DFT-PBEsol run on CaMnCoP2 (space group I-4m2) finished: frequency of the lowest Γ-point optical mode (negative values denote imaginary frequencies) = 200.3 cm^-1
DFT-r2SCAN run on WMoIrPt (space group Pmmm) finished: volume = 15.0 Å³ per atom
DFT (LDA) run on lithium iridium selenide (LiIrSe2) (space group R-3m, rhombohedral), -1.5% equibiaxial strain in (11-20) finished: strain-induced change in total energy = 2.780 meV atom⁻¹, mean in-plane stress (negative in compression) = -1.742 GPa
WC run on NaCd2InSe3S (space group Cm, monoclinic), in the unit cell of NaCd2GaSe3S finished: calculated electronic band gap = 0.97 eV
TM run on W2IrCo intermetallic (space group Pmmm, orthorhombic) finished: mean density of states in a window of roughly ±0.2 eV centred on E_F = 0.548 states/eV per atom, mean Fermi velocity ⟨v_F⟩ = 4.903 10⁵ m/s
rMS-RPBEl run on thallium gold antimonide (TlAu2Sb) (space group Pm, monoclinic) finished: mean density of states in a window of roughly ±0.2 eV centred on E_F = 0.381 states/eV per atom
DFT-PBEsol run on fct CoPt finished: mean density of states in a window of roughly ±0.2 eV centred on E_F = 1.093 states/eV per atom, mean Fermi velocity ⟨v_F⟩ = 3.960 10⁵ m/s, spin polarization near E_F = -61.43 %, largest on-site spin moment = 1.864 Bohr magnetons; vs observed: ordered moment 1.7 μB (for Co, on a powder)
DFT-r2SCAN run on ordered Cd0.25Zn0.75O (space group P3m1, trigonal) finished: mass per unit volume = 6.042 g/cm^3, mean nearest-neighbour distance = 1.984 Å, a = 3.290 Å, unit cell dimension c = 10.92 Å, average nearest-neighbor distance at the 4-coordinate O site = 2.030 Å
DFT-HSE06 run on TiNbVW intermetallic (space group F-43m, cubic), at 1.5 GPa finished: calculated electronic band gap = 0.00 eV
DFT-r2SCAN run on cesium sodium mercury phosphide (Cs2Na2HgP2) (space group R-3m, rhombohedral) (remark: without LO-TO splitting) finished: top zone-centre optical mode = 337 cm^-1
PET-OMAD-S (machine-learned potential) run on tantalum rhenium molybdenum phosphide (TaRe2MoP4) (space group P3m1, trigonal) finished: frequency of the lowest Γ-point optical mode (negative values denote imaginary frequencies) = 88.35 cm^-1
HSEsol run on SrPtZnAl2 intermetallic (space group I4mm, tetragonal) (remark: without LO-TO splitting) finished: top zone-centre optical mode = 305 cm^-1
r2SCAN50 run on magnesium zinc oxide (Mg5ZnO6) (space group Amm2, orthorhombic) finished: calculated electronic band gap = 7.23 eV
DFT-PBEsol run on ZrGeO4 (space group Cmmm), -0.8% biaxial strain in the (010) plane finished: strain-induced change in total energy = 3.203 meV atom⁻¹, mean in-plane stress (negative in compression) = -5.542 GPa
CAM-B3LYP run on 3R-CuAlO2, under uniaxial strain of +2% in the [0001] direction, other dimensions fixed finished: calculated electronic band gap = 6.67 eV
PET-OMat-S+D3(BJ) (machine-learned potential) run on HfSe2I2 (space group C2/m, monoclinic) finished: Voigt–Reuss–Hill shear modulus = 11.90 GPa, Young's modulus E in the Hill approximation = 29.83 GPa, ν_H = 0.254